Computed values

We ran HSE06+D3 on Be2F3I in Cm (+0.5% uniaxial strain along [010]) and found that its computed band gap is 6.07 eV.

We ran HSE12s on trigonal InGa4AlN6 in P3, no. 143 and found that its computed band gap is 3.20 eV.

When LiSbO3 in R-3c is calculated with HSE, the computed band gap is 3.89 eV.

When tetragonal Hf2Cu2AlSiAs2 in P-4m2, no. 115 is calculated with r2SCAN+SOC, the computed band gap is 0.00 eV.

When monoclinic K2CdGeSe3S in P2, no. 3 is calculated with HSE, the computed band gap is 3.03 eV.

When rhombohedral In4Al3NAs6 in R3m, no. 160 (under biaxial strain of +3% in the (0001) plane) is calculated with HSE, the computed band gap is 0.00 eV.

We ran GGA-PBEsol on orthorhombic CsCaClBr2 in Cmcm, no. 63 and found that its computed band gap is 4.50 eV.

We ran rev-vdW-DF2 on trigonal HfZrV2N4 in P3m1, no. 156 and found that its computed band gap is 0.00 eV.

When rhombohedral In6GaP2Sb5 in R3m, no. 160 is calculated with OFR2, the computed band gap is 0.00 eV.

We ran HSE on trigonal In2Bi2Se5 in P-3m1, no. 164 and found that its computed band gap is 0.00 eV.

When Bi2RuTiO6 in R-3m (at 6 GPa) is calculated with mBJ, the computed band gap is 0.35 eV.

When tetragonal Fe6AlSi in P4/mmm, no. 123 is calculated with HSE (remark: doubtful: it relaxed to a cell whose proportions differ from the given one's by over 8%), the computed band gap is 0.00 eV.

We ran DD-r2SCANH on triclinic LiBaSbICl5 in P1, no. 1 and found that its computed band gap is 4.66 eV.

When tetragonal Tl2ZnF4 in I4/mmm, no. 139 (under biaxial strain of -2% in the (001) plane) is calculated with TASK, the computed band gap is 5.30 eV.

When rhombohedral phosphorus (under biaxial strain of -1% in the (0001) plane) is calculated with HSE12s, the computed band gap is 0.00 eV. Experiment gives unstrained P (black phosphorus (orthorhombic), Cmce) a band gap of 0.33 eV (4.4 K, scanning tunneling spectroscopy).

We ran HSE on trigonal Rh2Ga2Sn in P-3m1, no. 164 and found that its computed band gap is 0.00 eV.

We ran HSE on Ga4GeO4 in Cmc21 and found that its computed band gap is 2.80 eV.

We ran HSE on monoclinic Cu4BeZnGe2Se6Te2 in Pm, no. 6 (under biaxial strain of +0.8% in the (001) plane) and found that its computed band gap is 0.46 eV.

We ran MS2 on Sc5Ag4Cd in P4/mmm and found that its computed band gap is 0.00 eV.

When hcp Al in P63/mmc (+1.8% shear strain between [0001] and [11-20]) is calculated with HSE, the computed band gap is 0.00 eV. As measured, unstrained Al (Fm-3m) has a band gap of 0 eV (a metal, no gap).

When triclinic MgAgInSe2S in P1, no. 1 (P1 chemical order, 56% hetero-pairs) is calculated with HSE, the computed band gap is 1.49 eV.

When trigonal PtSSe in P3m1, no. 156 (under biaxial strain of +3% in the (0001) plane) is calculated with vdW-DF, the computed band gap is 0.00 eV.

We ran GGA-PBEsol on rhombohedral Ti3VWN5 in R3m, no. 160 and found that its computed band gap is 0.00 eV.

We ran HSE on tetragonal Pb4HgS3Se2 in I4mm, no. 107 and found that its computed band gap is 0.00 eV.